Calculated properties

| Formula | Space group | System | Theory | Remark | Result | lab value |
|---|---|---|---|---|---|---|
| cobalt ferrite | Fd-3m | biaxially strained by +1% in the (001) plane | DFT (PBE) | - | electronic density of states near the Fermi level (within about 0.4 eV) 0.720 states/eV per atom; spin polarization ratio near the Fermi energy -93.99 %; largest on-site spin moment 2.192 μB | - |
| Si8 Ta1 Ti3 | Pmm2 | - | DFT (PBE) | - | electronic density of states near the Fermi level (within about 0.4 eV) 0.335 states/eV per atom | - |
| RuCo3Si8 | Cmmm | -0.75% biaxial strain in the (001) plane | DFT (PBEsol) | - | electronic density of states near the Fermi level (within about 0.4 eV) 0.391 states/eV per atom; average in-plane stress (tensile positive) -1.998 GPa | - |
| TaNbN2 | Cm | -1% biaxial strain in the (010) plane | DFT (PBEsol) | - | electronic density of states near the Fermi level (within about 0.4 eV) 0.527 states/eV per atom; energy difference ΔE with respect to the unstrained lattice 2.586 meV atom⁻¹; average in-plane stress (tensile positive) -2.753 GPa | - |
| Nb1 O8 V3 | P2/m | shear strain of +3.6% between the [100] and [010] directions | DFT (PBEsol) | - | electronic density of states near the Fermi level (within about 0.4 eV) 0.497 states/eV per atom; spin polarization ratio near the Fermi energy 82.55 %; largest on-site spin moment 1.059 μB; energy difference ΔE with respect to the unstrained lattice 4.738 meV atom⁻¹; shearing stress 4.107 GPa | - |
| Nb3 Se4 Te4 V1 | P3m1 | - | PBE+D3(BJ) | doubtful | electronic density of states near the Fermi level (within about 0.4 eV) 0.713 states/eV per atom; spin polarization ratio near the Fermi energy -3.58 % | - |
| Co6 Ge5 Si1 Ti1 | P6mm | external pressure of 15 GPa | DFT (PBEsol) | - | electronic density of states near the Fermi level (within about 0.4 eV) 0.702 states/eV per atom; spin polarization ratio near the Fermi energy -0.62 %; largest on-site spin moment 0.192 μB | - |
| Ti4SSeTe6 | P3m1 | - | optB88-vdW | doubtful | electronic density of states near the Fermi level (within about 0.4 eV) 0.560 states/eV per atom | - |
| VW2NbS8 | P3m1 | +2.25% biaxial strain in the (0001) plane | vdW-DF2 | doubtful: the average over energy may be far from the value at the Fermi level itself, and can even change the other way | electronic density of states near the Fermi level (within about 0.4 eV) 0.306 states/eV per atom; spin polarization ratio near the Fermi energy -14.45 % | - |
| HfVAlC | P-6m2 | P3m1 order with 0% unlike pairs | LDA (VWN) | - | electronic density of states near the Fermi level (within about 0.4 eV) 0.510 states/eV per atom | - |
| γ-Fe2SiO4 | Fd-3m | - | AM05 | - | electronic density of states near the Fermi level (within about 0.4 eV) 0.412 states/eV per atom; spin polarization ratio near the Fermi energy -99.68 %; largest on-site spin moment 3.582 μB | Fe2SiO4 (Pnma): ordered moment 4 μB (for Fe, 4.2 K, Fe I site) |
| C2 Ge5 Pb1 | P3m1 | - | rev-vdW-DF2 | - | electronic density of states near the Fermi level (within about 0.4 eV) 0.200 states/eV per atom | - |
| Cu1 Ge2 N3 | Cmc2$_{1}$ | biaxially strained by -2.4% in the (001) plane | revPBE+D3(BJ) | - | electronic density of states near the Fermi level (within about 0.4 eV) 0.037 states/eV per atom | - |
| ordered SnS$_{0.75}$Se$_{0.5}$Te$_{0.75}$ | Pm | uniaxially strained by -2.4% along [010] | optB86b-vdW | - | electronic density of states near the Fermi level (within about 0.4 eV) 0.315 states/eV per atom | - |
| C6 Mo5 W1 | Amm2 | uniaxially strained by -0.5% along [001] | TPSS | - | electronic density of states near the Fermi level (within about 0.4 eV) 0.211 states/eV per atom; energy difference ΔE with respect to the unstrained lattice 0.460 meV atom⁻¹; uniaxial normal stress (compression negative) -2.745 GPa | - |
| ZnV2O4 | I41/amd | - | DFT (PBE) | - | electronic density of states near the Fermi level (within about 0.4 eV) 0.580 states/eV per atom; largest on-site spin moment 1.452 μB | ordered moment 0.65 μB (for V, 1.8 K, neutron powder diffraction) |
| Ba1 O6 Pb1 Ru2 | I-42m | - | DFT (PBE) | - | electronic density of states near the Fermi level (within about 0.4 eV) 0.539 states/eV per atom; spin polarization ratio near the Fermi energy -13.27 %; largest on-site spin moment 0.885 μB | - |
| Mo2 S8 V1 W1 | Imm2 | shear strain of +0.75% between the [001] and [010] directions | GFN1-xTB (tight binding) | doubtful: it relaxed to a cell whose proportions differ from the given one's by over 8% | electronic density of states near the Fermi level (within about 0.4 eV) 0.393 states/eV per atom; energy difference ΔE with respect to the unstrained lattice 0.019 meV atom⁻¹; shearing stress 0.037 GPa | - |
| PtSe2 | Pa-3 | - | PBE+D3(BJ) | - | electronic density of states near the Fermi level (within about 0.4 eV) 0.603 states/eV per atom; Hill shear modulus 36.26 GPa; Young's modulus E in the Hill approximation 99.10 GPa; energy difference ΔE with respect to the octahedral 1T phase 167.2 meV atom⁻¹; Hill-averaged Poisson ratio 0.366; longitudinal sound speed in the polycrystalline material 4.141 km s⁻¹ | - |
| Mo2 Nb1 S8 W1 | Imm2 | - | GFN1-xTB (tight binding) | - | electronic density of states near the Fermi level (within about 0.4 eV) 0.288 states/eV per atom | - |
| As1 Nb2 O10 Sb1 | Pm | biaxially strained by +2.4% in the (001) plane | BLYP | doubtful | electronic density of states near the Fermi level (within about 0.4 eV) 0.106 states/eV per atom | - |
| C2 Ge1 Ti3 | P6$_{3}$/mmc | uniaxially strained by -2% along [1-100] | DFT (PBEsol) | - | electronic density of states near the Fermi level (within about 0.4 eV) 0.308 states/eV per atom; energy difference ΔE with respect to the unstrained lattice 5.725 meV atom⁻¹; uniaxial normal stress (compression negative) -7.010 GPa | - |
| ordered Hf$_{0.25}$Ti$_{0.75}$Si | P2$_{1}$/m | P21/m ordering, 40% unlike pairs | DFT (LDA) | - | electronic density of states near the Fermi level (within about 0.4 eV) 0.369 states/eV per atom; total energy with respect to the Pm-ordered phase 4.384 meV atom⁻¹ | - |
| C1 O1 W2 | Cc | external pressure of 6 GPa | DFT (r2SCAN) | - | electronic density of states near the Fermi level (within about 0.4 eV) 0.347 states/eV per atom | - |
| K1 Na2 Se3 | Amm2 | lattice parameters set to Na$_{2}$KS$_{3}$ values | PBE+D3(BJ) | doubtful | electronic density of states near the Fermi level (within about 0.4 eV) 0.235 states/eV per atom | - |
| N2 Ta1 V1 | P3m1 | - | DFT (LDA) | - | electronic density of states near the Fermi level (within about 0.4 eV) 0.571 states/eV per atom | - |
| Ga3NPAs | Cm | +1% biaxial strain in the (001) plane, other dimensions held | DFT (PBEsol) | - | electronic density of states near the Fermi level (within about 0.4 eV) 0.034 states/eV per atom; energy difference ΔE with respect to the unstrained lattice 2.379 meV atom⁻¹; average in-plane stress (tensile positive) 2.199 GPa | - |
| CoZnO2 | P3m1 | +2.4% biaxial strain in the (0001) plane | DFT (PBEsol) | doubtful | electronic density of states near the Fermi level (within about 0.4 eV) 0.535 states/eV per atom; spin polarization ratio near the Fermi energy -82.67 % | - |
| Ti3TaNb2C6 | P-6m2 | - | DFT (LDA) | - | electronic density of states near the Fermi level (within about 0.4 eV) 0.433 states/eV per atom | - |
| TaVSe5 | C2/m | - | LAK | - | electronic density of states near the Fermi level (within about 0.4 eV) 0.418 states/eV per atom | - |
| ordered Sn$_{0.25}$Ge$_{0.75}$ | Cm | shear strain of +4.5% between the [001] and [100] directions | DFT (PBEsol) | - | electronic density of states near the Fermi level (within about 0.4 eV) 0.112 states/eV per atom; energy difference ΔE with respect to the unstrained lattice 4.939 meV atom⁻¹; shearing stress 1.357 GPa | - |
| ordered ZrS$_{0.25}$Se$_{1.25}$Te$_{0.5}$ | Pm | - | DFT (LDA) | - | electronic density of states near the Fermi level (within about 0.4 eV) 0.467 states/eV per atom | - |